Computed values

Q: What does HSE06 give for CuF3 [P6322] (-1% biaxial strain in the (10-10) plane)?
A: The average volume per atom is 11.0 Å3/atom.

Q: What does MS1 give for Na2HfSO6 [R-3]?
A: The average volume per atom is 10.0 Å3/atom.

Q: What does MACE-MPA-0+D3(BJ) (machine-learned potential) give for In2Ga3P3As2 [R3m] (under biaxial strain of +1.5% in the (11-20) plane)?
A: The average volume per atom is 24.0 Å3/atom.

Task: estimate the r²SCAN result for Na3InCl6 [R-3].
Answer: average volume per atom 25.3 Å3/atom

Q: What does SevenNet-0 (machine-learned potential) give for La2RuAgC [P4/mmm]?
A: The average volume per atom is 22.7 Å3/atom.

Task: estimate the SevenNet-0 (machine-learned potential) result for Si3Sn [Pm-3m].
Answer: average volume per atom 18.1 Å3/atom

Task: estimate the SCAN+rVV10 result for 1T-PtS2 (under biaxial strain of -3% in the (10-10) plane).
Answer: average volume per atom 18.0 Å3/atom
Experimentally, unstrained PtS2 (P-3m1) has a volume of 18.26 Å³/atom (diffraction).

Task: estimate the r²SCAN result for Cd3ZnS2Te2 [R3m].
Answer: average volume per atom 28.5 Å3/atom